Ta$_{2}$ZnC in No. 166, in the unit cell of Mo$_{2}$ZnC by r2SCAN meta-GGA -> density of electronic states g(E) within roughly 0.2 eV on either side of the Fermi level 0.220 states/eV per atom, mean Fermi velocity ⟨v$_{F}$⟩ 4.306 10⁵ m/s, arithmetic mean of the Voigt and Reuss shear moduli 120.4 GPa, VRH Young's modulus 313.1 GPa, C11 462.4 GPa, C12 192.2 GPa
Ru$_{2}$FeAl in No. 225, (110) biaxial strain, ε = +0.8% by DFT (PBEsol) (remark: not the ground state) -> average volume per atom 13.0 Å^3/atom
RuIr$_{6}$Ni in No. 123 by DFT (PBEsol) -> C33 585.1 GPa, C44 248.1 GPa, isotropic Poisson ratio (VRH) 0.249, longitudinal wave speed c$_{L}$ in a polycrystal 5.694 km s⁻¹, S-wave velocity of the polycrystalline material 3.293 km s⁻¹, Debye temperature from elastic wave velocities 456.2 K
Co$_{6}$CAs$_{2}$ in No. 162, at 10 GPa by HSE06 hybrid DFT -> calculated E$_{gap}$ 0.00 eV
CuAu-ordered copper indium sulfide, +1% [110] uniaxial strain by HSE06 hybrid DFT -> calculated E$_{g}$ (direct) 1.225 eV, median photon energy hν for optical transitions 6.443 eV, E$_{strained}$ − E$_{unstrained}$ 0.260 meV per atom, stress along the uniaxial loading direction (positive for tension) 0.450 GPa [measured: unstrained CuInS2 (chalcopyrite, I-42d): band gap 1.5 eV]
silver phosphate (Ag$_{3}$PO$_{4}$) in No. 215 by MS0 -> average volume per atom 14.5 Å^3/atom [measured: Ag3PO4 (P-43n): volume 13.68 Å³/atom (diffraction)]
LaPd4Zn in P-6m2 by GAM -> average volume per atom 19.6 Å^3/atom
TiIrRhAl in No. 119 by r2SCAN meta-GGA -> density 10.87 g cm⁻³, mean nearest-neighbour distance 2.648 angstrom, unit cell dimension a 4.123 angstrom, cell parameter along the c axis 6.649 angstrom, avg. NN distance at the Al site (12 neighbors) 2.737 angstrom
KLaCl4 in P4/mmm, on the lattice of KLaBr4 by HSE06 hybrid DFT -> calculated E$_{g}$ (direct) 5.270 eV, arithmetic mean of the Voigt and Reuss shear moduli 7.52 GPa, VRH Young's modulus 18.79 GPa, C11 35.13 GPa, C12 16.24 GPa, C13 0.11 GPa
C4H5NO4S in P-1 by HSE06+D3(BJ) -> calculated E$_{g}$ (direct) 4.802 eV
POCl$_{3}$ in No. 31, at 4.5 GPa by r2SCAN+D3(BJ) -> average volume per atom 21.1 Å^3/atom
Fe$_{3}$CuSi$_{4}$ in No. 146 by r2SCAN meta-GGA -> net spin moment 0.27 Bohr magnetons per atom
CaMgZr2O6 in Pmn21 by r2SCAN meta-GGA -> calculated E$_{g}$ (direct) 4.635 eV
thallium(I) selenide (Tl$_{2}$Se) in No. 164 by MACE-MPA-0 (machine-learned potential) -> C44 7.19 GPa, isotropic Poisson ratio (VRH) 0.290, longitudinal wave speed c$_{L}$ in a polycrystal 1.646 km s⁻¹, S-wave velocity of the polycrystalline material 0.895 km s⁻¹, Debye temperature from elastic wave velocities 90.56 K
In5GaAl2N2P6 in Cm by vdW-DF2 -> calculated E$_{gap}$ 0.00 eV
UCo$_{2}$Si$_{2}$ in No. 69, (001) biaxial strain, ε = +2% by r2SCAN meta-GGA (remark: doubtful) -> E$_{strained}$ − E$_{unstrained}$ 10.34 meV per atom, avg. in-plane stress (+ = tension) 5.414 GPa
rhombohedral lanthanum aluminate by HSE06 hybrid DFT (remark: doubtful) -> hole conductivity effective mass (directional harmonic mean) 1.566 mₑ
RbK3I4 in Cmmm by r2SCAN meta-GGA -> average volume per atom 46.2 Å^3/atom
CaCo$_{5}$ in No. 191, [11-20]–[1-100] shear strain: +2.4% by r2SCAN meta-GGA (remark: doubtful: the cells may be in different spin or electronic states, so their differences needn't come from the stated change) -> net spin moment 1.40 Bohr magnetons per atom
CsNiS$_{2}$ in No. 71 by PBEsol+DMFT -> calculated E$_{gap}$ 0.00 eV
2H-copper aluminum oxide in No. 194 by DFT (PBEsol) (remark: doubtful) -> hole conductivity effective mass (directional harmonic mean) 4.953 mₑ [measured: CuAlO2 (delafossite 3R, R-3m): hole mass 0.6 m_e (single crystal, in the basal plane, 300 K, ARPES)]
LiFeBr$_{2}$I$_{2}$ in No. 5, (001) biaxial strain, ε = +1.5% by rSCAN -> largest local spin magnetic moment μ$_{spin}$ 3.717 Bohr magnetons
zirconia (ZrO$_{2}$) in No. 152, in the unit cell of TiO$_{2}$ by WC -> hole conductivity effective mass (directional harmonic mean) 2.468 mₑ
Ca$_{3}$BeN$_{2}$O in No. 123 by HSE06 hybrid DFT -> Debye temperature from elastic wave velocities 566.6 K